DFT results

When Y2PbSi (Amm2, no. 38) (using the Y2SiGe cell parameters) is calculated with PBEsol, the bulk modulus K is 132 GPa. When InS (indium monosulfide) (P-3m1, no. 164) is calculated with LDA, the bulk modulus K is 35 GPa. We ran PBEsol on YbI2 (ytterbium(II) iodide) (Pnma, no. 62) and found that its bulk modulus K is 21 GPa. When Rh4PdSi2 (R-3m) is calculated with MACE-MPA-0 (machine-learned potential), the bulk modulus K is 194 GPa. We ran PET-OMat-S (machine-learned potential) on MnGe (manganese monogermanide) (Pm-3m, no. 221) (remark: doubtful: the cell is unstable against strain in DFT) and found that its bulk modulus K is 168 GPa. Experiment gives MnGe (cubic B20, P213) a bulk modulus of 106 GPa (powder, neutron diffraction under pressure). We ran PET-OMat-S (machine-learned potential) on antiperovskite Fe3CuN and found that its bulk modulus K is 98 GPa. We ran rVV10 on C4Br4S3 (P-1) (on the lattice of C4Cl4S3) and found that its bulk modulus K is 29 GPa. When CdAl2O4 (cadmium aluminate) (P-42m, no. 111) is calculated with r2SCAN, the bulk modulus K is 115 GPa.